DFT results

Experimentally, K2PdBr4 (P4/mmm) has a density of 3.559 g/cm³. We ran r2SCAN on K₂PdBr₄ [P4/mmm] and found that its volumetric mass density is 3.51 g/cm³, its ΔE vs. competing phases is -27 meV per atom and its cohesive energy is 2.94 eV per atom.
We ran HSE06+D3 on BaSiOTeSe [Pna2₁] and found that its magnetization M is 0.0 μB/atom.
When Ca₄MgO₅ [C2/m] is calculated with r2SCAN, the formation enthalpy is -3.1 eV per atom.
When ZnHfN₂ [R-3m] is calculated with HSE06, the formation enthalpy is -1.0 eV per atom.
We ran r2SCAN on EuMnB4 [Cmmm] (remark: the magnetic order is undecided) and found that its largest local moment is 6.40 μB, its μ_0M_s is 0.00 T, its magnitude of the spin polarization at the Fermi level is 0.0 % and its FM stabilisation energy against the most favourable competing order is -80 meV per magnetic atom.
We ran r2SCAN+rVV10 on AlCr₂SeCl₅ [Cm] and found that its magnetization M is 0.9 μB/atom.
When Ti4RhCd [P4/mmm] is calculated with r2SCAN, the G-modulus is 58 GPa and the Young's modulus E is 152 GPa.
When spinel Mg₂SiO₄ is calculated with the Bethe-Salpeter equation (on r2SCAN's bands), the Bethe-Salpeter binding energy E_b of the first singlet exciton is 0.654 eV, the E(first bright exciton) − E(S_1) is 121 meV, the total oscillator strength of the lowest bright exciton is 5.38 per nm³ and the polarization-maximized oscillator strength of the lowest bright excitonic transition is 5.4 per nm³.
When Na₂Li₃AuS₃ [C2/m] is calculated with DD-r2SCANH with spin-orbit coupling, the calculated electronic band gap is 4.0 eV.
We ran r2SCAN on Ba₂Bi₂O₇ [Imma] and found that its volumetric mass density is 7.39 g/cm³, its ΔE vs. competing phases is -15 meV per atom and its cohesive energy is 4.42 eV per atom.
As measured, Pb2WO5 (C2/m) has a band gap of 3.9 eV (powder, UV/Vis reflectance absorption edge). We ran PBE on Pb₂WO₅ [I4mm] and found that its calculated electronic band gap is 2.8 eV.
We ran r2SCAN+rVV10 on Tl₂PbCdTe₄ [I222] and found that its volumetric mass density is 8.26 g/cm³, its ΔE vs. competing phases is 74 meV per atom and its cohesive energy is 2.71 eV per atom.
We ran HSE06 on H₄S₃Br₂ [C2] and found that its calculated electronic band gap is 3.0 eV.
When CsPd2AuSe4 [C2/m] is calculated with HSEsol, the formation enthalpy is -0.6 eV per atom.
When Cu₂SiO₄ [I4₁/a] is calculated with BEEF-vdW, the formation enthalpy is -1.4 eV per atom.
We ran r2SCAN+rVV10 on Fe(OH)Cl₂·H₂O [P-1] and found that its formation enthalpy is -1.2 eV per atom.
When KCuZnF6 [Imma] is calculated with r2SCAN, the magnetization M is 0.0 μB/atom.
When NbMoN [P4/nmm] is calculated with r2SCAN, the magnetization M is 0.0 μB/atom.
When LuZrNi₂P₂ [P6₃/mmc] is calculated with r2SCAN, the atomic volume is 15 Å^3/atom.
When Mn2CoGe (F-43m) is measured, the saturation moment per atom is 0.7475 μB (polycrystal, 5 K, SQUID). We ran PBE on inverse Heusler Mn₂CoGe [F-43m] and found that its magnetization M is 0.8 μB/atom.
We ran PBE on Ba2MgMnO6 [Fm-3m] and found that its magnetization M is 0.1 μB/atom.
When Ni2MnO6 [P-31m] is calculated with r2SCAN+rVV10 (remark: the magnetic order is undecided), the magnetization M is 0.3 μB/atom.
We ran r2SCAN on SrNi₅GeSi₂ [Cmcm] and found that its volumetric mass density is 6.56 g/cm³, its ΔE vs. competing phases is -13 meV per atom, its cohesive energy is 4.80 eV per atom and its N(E_F) is 0.45 per eV per atom.
We ran HSE06 on NaLa₂(CO₃)₃F [P-6m2] and found that its calculated electronic band gap is 6.0 eV.